First-principles data

[DFT-PBEsol] Mn2FeAl [P4/mmm, No. 123]: total magnetic moment per atom = 1.34 μ_B/atom
[MEAM (force field)] zincblende AlN, at p = 16 GPa: average volume per atom = 9.8 Å³ per atom [measured: AlN (P63mc) at ambient pressure: volume = 10.43 Å³/atom (diffraction)]
[DFT (LDA)] As2SSe2 [R-3m] (remark: doubtful: the gap is so narrow that the bands may be inverted): electron band mass = 0.11 m₀
[DFT-r2SCAN] K2Li4BiAs [Pmm2, No. 25]: electron band mass = 0.20 m₀
[DFT-PBEsol] L12 Pt3Pb [Pm-3m]: average volume per atom = 16.8 Å³ per atom [measured: volume = 16.71 Å³/atom (diffraction)]
[DFT-HSE06] Ni4AgIn [Cmmm]: theoretical E_g = 0.00 eV
[MACE-MPA-0 (machine-learned potential)] Hf3SnO8 [P2, No. 3]: formation energy from the elements = -3.22 eV per atom
[G0W0+BSE] SrCd2TeO6 [R-3, No. 148]: RI at 589 nm (incl. excitons) = 2.000
[RS-DDH+SOC] MgAg2SiS4 [I-42m, No. 121], at p = 4 GPa: theoretical minimum direct energy gap = 3.124 eV
[MACE-MPA-0+D3(BJ) (machine-learned potential)] Sr2AsPS6 [R3]: lowest optical phonon frequency at Γ (imaginary shown as negative) = 47.91 cm⁻¹
[vdW-DF2] CsKLi2ZrSe4 [P2, No. 3]: formation energy referenced to the C222 phases of Cs2Li2ZrSe4 and K2Li2ZrSe4 = 3.755 meV per atom
[DFT (LDA)] LiZrRhSi [F-43m]: electron band mass = 0.44 m₀
[DFT-HSE06] CuGePS [R3m, No. 160]: theoretical minimum direct energy gap = 0.651 eV, G_VRH = 46.42 GPa, VRH Young's modulus = 117.6 GPa, single-crystal elastic constant C11 = 150.1 GPa, single-crystal elastic constant C12 = 52.88 GPa, single-crystal elastic constant C13 = 44.32 GPa
[optB88-vdW] RbLi2AsBr6 [R-3, No. 148]: single-crystal elastic constant C13 = 9.62 GPa, single-crystal elastic constant C33 = 22.24 GPa, single-crystal elastic constant C44 = 6.22 GPa, Poisson's ratio from the Hill-averaged bulk and shear moduli = 0.288, longitudinal wave speed c_L in a polycrystal = 2.855 km/s, polycrystalline transverse sound velocity = 1.556 km/s
[DFT-r2SCAN] Cd2TiO4 [C2/m, No. 12]: formation energy from the elements = -2.07 eV per atom
[DFT-HSE06] Pd3Bi [Pmmn, No. 59]: average volume per atom = 17.1 Å³ per atom